First-principles data

LiNa₃ [Immm] by r²SCAN → density 0.94 g cm⁻³, energy relative to the most stable decomposition products 30 meV/atom, cohesive energy 1.17 eV/atom, density of states at the Fermi level 0.47 per eV per atom
VAlO₃ [R-3] by HSE06 → formation energy -2.9 eV/atom
barium bromate (Ba(BrO₃)₂) [C2/c] by HSE06 → formation energy -0.6 eV/atom; vs experiment: formation enthalpy = -752.7 kJ/mol, or -0.8668 eV/atom (compiled standard thermochemical table)
Zr₃Ba₈Sb₄O₂₄ [I4/mmm] by HSE06 → HSE06 conduction-band complexity factor 1.1, minimum eigenvalue of the electron effective mass tensor at the HSE06 level 0.46 m_0, HSE06 electron effective mass along the heaviest direction 1.16 m_0, min[E_CB2(k) − E_CB1(k)] for k near the CBM (HSE06) 0.57 eV, assured electron Fermi-surface complexity factor N_v*K* at the HSE06 level 1.1, assured DOS mass m_d* for electrons from HSE06 0.62 m_0
Nb₂Mg₂CuO₈ [C2/c], (001)-oriented surface by r²SCAN → specific surface energy 0.9 J/m2
AlCd₂AgO₄ [I-42m] by r2SCANh → V/N 14 A^3/atom
chalcopyrite Ga₂SbAs by r2SCAN+rVV10 → net spin moment 0.0 μB/atom
Zr3SnO8 [Cmmm] by HSE06 → computed smallest direct gap 4.38 eV, computed band gap with SOC 4.38 eV
GeV₂O₆ [P-1] by HSE06 → formation energy -2.2 eV/atom
Zn₃CdS₄ [P-43m] by DD-RSH-CAM with spin-orbit coupling → computed band gap 3.6 eV; vs experiment: Cd0.25Zn0.75S (alloy, P63mc): band gap = 3.2 eV (film, optical absorption)
V₂Ta [I4/mmm] by r²SCAN → V/N 15 A^3/atom; vs experiment: V2Ta (Fd-3m): volume = 15.29 Å³/atom (diffraction)
SnCuLa [P6₃/mmc] by r²SCAN → formation energy -0.7 eV/atom
Zn₂TeSe [R3m] by HSE06+D3 → computed smallest direct gap 1.58 eV, computed band gap with SOC 1.29 eV, density 5.64 g cm⁻³, energy relative to the most stable decomposition products 30 meV/atom; vs experiment: ZnSe0.5Te0.5 (alloy, F-43m): band gap = 2.3 eV, band gap = 2.12 eV
Ti₇Zn₈YF₄₈ [R-3] by r²SCAN (remark: the magnetic order is undecided) → maximum local moment m_max 0.06 μB, volume magnetization μ_0M 0.01 T, abs((N_↑ − N_↓)/(N_↑ + N_↓)) at E_F 98 %
CaAsP₂ [P-1] by HSE06 → computed band gap 0.4 eV
AgGaGeSe4 [I-4] by r2SCAN+rVV10 → computed band gap 1.7 eV; vs experiment: Ag0.5Ga0.5Ge0.5Se2 (alloy, I-42d): band gap = 1.86 eV